With RPA, we obtain for yuanjiangite (AuSn) (on the r2SCAN structure) an atomisation energy per atom of 3.43 eV/atom.

Calculations on Fe2VSn in Fm-3m with HSE06 yield an a of 6.109 Å. As measured, Fe2VSn (Fm-3m) has a = 5.959 Å (diffraction).

Calculations on Ba2BiInSe5 in Cmc21 with SCAN yield a theoretical minimum vertical gap between the valence and conduction bands of 1.59 eV.

With LDA, we obtain for C40 Si2V an a of 4.492 Å and a lattice parameter c of 6.274 Å. Experiment gives Si2V (P6422) a = 4.571, c = 6.372 Å.

Calculations on calcite-type BO3V with RPBE yield a formation energy from the elements of -2.15 eV/atom.

With vdW-DF3-opt2, we obtain for KInSe2 in C2/c (remark: it relaxed far from the starting structure) a formation energy from the elements of -0.90 eV/atom.

Calculations on Cu2RbS4V in Ama2, orthorhombic with PBE0 yield an a of 7.524 Å, a unit-cell parameter b of 18.583 Å and a lattice parameter c of 5.439 Å. In experiments on Cu2RbS4V (Ama2), a = 7.382, b = 18.187, c = 5.413 Å (293 K, diffraction, on the paper's own axes).

With PBE+D3, we obtain for O2Os in P42/mnm, tetragonal an average volume per atom of 10.7 Å3/atom. Measurements on it find a volume of 10.75 Å³/atom (diffraction).

Calculations on Laves phase CsBi2 in Fd-3m with optB86b-vdW yield a longitudinal acoustic velocity (v_L) of 2.43 km/s, a speed of sound (shear) of 1.22 km/s and a Debye characteristic temperature of 122 K. In the lab, CsBi2 (Fd-3m) shows a Debye temperature of 123 K (single crystal, calorimetric, low-temperature specific heat).

Calculations on rocksalt SY in Fm-3m, cubic with HSEsol yield a c33 of 265 GPa, a c44 of 26.1 GPa and a c66 of 26.1 GPa. In the lab, it shows a C44 of 30 GPa.

Calculations on chalcopyrite-type P2SnZn with MS2 yield a theoretical band gap E_g of 1.18 eV. Measurements on P2SnZn (I-42d) find a band gap of 1.66 eV.

With HSE06, we obtain for alpha-O5V2 an average volume per atom of 13.8 Å3/atom. Experimentally, O5V2 (Pmmn) has a volume of 12.80 Å³/atom (292 K, diffraction).

Calculations on Y3Sc2Al3O12 in Ia-3d with LDA yield an average volume per atom of 11.3 Å3/atom. Experimentally, it has a volume of 11.55 Å³/atom (diffraction).

Calculations on cubic BaO3Ti in Pm-3m, cubic with r²SCAN0 yield a c33 of 341 GPa, a c44 of 147 GPa and a c66 of 147 GPa. Experimentally, BaO3Ti (Pm-3m) has a C44 of 108 GPa (cubic, single crystal, paraelectric phase).

Calculations on iridarsenite (As2Ir) with r²SCANh yield an average volume per atom of 17.4 Å3/atom. In the lab, it shows a volume of 17.34 Å³/atom (diffraction).

Calculations on Ba2NbO6Tb in I4/m, tetragonal with PBE+D3 yield a total (electronic + ionic) dielectric constant of 46.5. Measurements on Ba(Tb0.5Nb0.5)O3 (alloy, perovskite) find a static permittivity of 39 (ceramic, at microwave frequencies).

Calculations on cubic Br6Cs2Sn with r²SCANh yield an a of 10.974 Å. Experimentally, it has a = 10.79 Å (J1_1 (K2PtCl6 type), diffraction).

With PBE, we obtain for Ba2GdInSe5 in Cmc21, orthorhombic an average volume per atom of 31.0 Å3/atom. In experiments on it, the volume is 29.57 Å³/atom (153 K, diffraction).

With HSE06 with spin-orbit coupling, we obtain for GeNa2S4Sr in R3c, rhombohedral (on the r2SCAN structure) a theoretical band gap E_g of 3.82 eV. As measured, it has a band gap of 3.8 eV (powder, optical absorption edge).

Calculations on Bi12GeO20 in I23, cubic with HSE06 yield a theoretical minimum vertical gap between the valence and conduction bands of 4.04 eV.

With revTPSS, we obtain for WCl6 in R-3 (remark: it relaxed far from the starting structure) an average volume per atom of 44.1 Å3/atom. Experiment gives WCl6 (R-3) a volume of 25.50 Å³/atom (diffraction).

Calculations on hexagonal La2O2S with PBE+D3 yield a theoretical minimum vertical gap between the valence and conduction bands of 3.26 eV.

With HSEsol, we obtain for KSbSe2 in P-1, triclinic a theoretical band gap E_g of 2.05 eV.

With optB88-vdW, we obtain for AlSc2 in P63/mmc, hexagonal a net magnetization of 0.00 μB/atom.